Formula & Symmetry & System & Method & Result & experiment \\
\hline
GaInS$_3$ & P6$_1$ & vanadium-on-Ga substitution, 1 in 6 & HSE06 & calculated maximum bandgap in the neighbourhood of the Fermi energy 2.442 eV; calculated gap between the highest occupied and lowest unoccupied levels 2.442 eV; net spin magnetization integrated over the cell 2 μB; maximum site-projected spin moment 1.872 μB & undoped GaInS3 (P61): band gap = 2.73 eV (imaging spectroscopic ellipsometry) \\
silver aluminum oxide & P6$_3$/mmc & - & SCAN+rVV10 & calculated maximum bandgap in the neighbourhood of the Fermi energy 1.880 eV; calculated gap between the highest occupied and lowest unoccupied levels 1.880 eV & AgAlO2 (β, cristobalite type): band gap = 2.95 eV \\